Task: estimate the DFT-PBEsol result for Ni6GeSi2 (P-6).
Answer: D(E) averaged from about 0.2 eV below to about 0.2 eV above E_F 0.341 states/eV per atom, polycrystalline shear modulus in the Voigt-Reuss-Hill approximation 70.86 GPa, E_VRH 190.8 GPa, elastic stiffness c11 334.6 GPa, elastic stiffness c12 170.4 GPa and elastic stiffness c13 183.7 GPa

Q: What does DFT (LDA) give for BiIn2SbTe6 (Cm, No. 8) (sheared by +2.25% between the [100] and [010] axes) (remark: doubtful: the k-mesh, or the interpolation on it, may be too coarse)?
A: The D(E) averaged from about 0.2 eV below to about 0.2 eV above E_F is 0.128 states/eV per atom.

Q: What does DFT-PBEsol give for TaVCN (Imm2, No. 44)?
A: The D(E) averaged from about 0.2 eV below to about 0.2 eV above E_F is 0.719 states/eV per atom, the average band velocity magnitude at E_F is 2.466 10⁵ m/s, the polycrystalline shear modulus in the Voigt-Reuss-Hill approximation is 215.3 GPa, the E_VRH is 529.1 GPa, the Drude plasma energy ħω_p averaged over directions is 3.939 eV and the (ρλ)_avg over directions is 9.450 10⁻¹⁶ Ω m².

Q: What does SG4 give for RuAl7 (P2/m, No. 10)?
A: The D(E) averaged from about 0.2 eV below to about 0.2 eV above E_F is 0.389 states/eV per atom.

Q: What does DFT-HSE06 give for VMoSi (Ima2, No. 46)?
A: The D(E) averaged from about 0.2 eV below to about 0.2 eV above E_F is 0.491 states/eV per atom.

Q: What does WC give for SrPdAg (P-6m2, No. 187)?
A: The D(E) averaged from about 0.2 eV below to about 0.2 eV above E_F is 0.332 states/eV per atom and the average band velocity magnitude at E_F is 8.185 10⁵ m/s.

Task: estimate the DFT-PBEsol result for V8Au (I4/mmm, No. 139) (-2% (001) biaxial strain).
Answer: D(E) averaged from about 0.2 eV below to about 0.2 eV above E_F 0.966 states/eV per atom, E_strain 10.23 meV per atom and avg. in-plane stress (+ = tension) -6.343 GPa

Q: What does vdW-DF3-opt2 give for VSn (P6/mmm, No. 191)?
A: The D(E) averaged from about 0.2 eV below to about 0.2 eV above E_F is 0.866 states/eV per atom.

Experimentally, ZrN (Fm-3m) has a plasma energy of 8.07 eV (at room temperature, by spectroscopic ellipsometry, on an epitaxial film).
Task: estimate the DFT-r2SCAN result for rock-salt zirconium(III) nitride (Fm-3m, No. 225).
Answer: D(E) averaged from about 0.2 eV below to about 0.2 eV above E_F 0.326 states/eV per atom, average band velocity magnitude at E_F 10.40 10⁵ m/s, Drude plasma energy ħω_p averaged over directions 8.888 eV and (ρλ)_avg over directions 6.732 10⁻¹⁶ Ω m²

Q: What does rVV10 give for CuGaSTe (P-3m1, No. 164)?
A: The D(E) averaged from about 0.2 eV below to about 0.2 eV above E_F is 0.694 states/eV per atom, the polycrystalline shear modulus in the Voigt-Reuss-Hill approximation is 6.51 GPa, the E_VRH is 18.22 GPa, the elastic stiffness c11 is 40.16 GPa, the elastic stiffness c12 is 26.24 GPa and the elastic stiffness c13 is 21.78 GPa.

Q: What does DFT-r2SCAN give for C40 tantalum disilicide (P6_222, No. 180) (at a pressure of 10 GPa)?
A: The D(E) averaged from about 0.2 eV below to about 0.2 eV above E_F is 0.302 states/eV per atom.

Q: What does HSE03 give for IrRh (I4_1/amd, No. 141)?
A: The D(E) averaged from about 0.2 eV below to about 0.2 eV above E_F is 0.854 states/eV per atom and the average band velocity magnitude at E_F is 6.094 10⁵ m/s.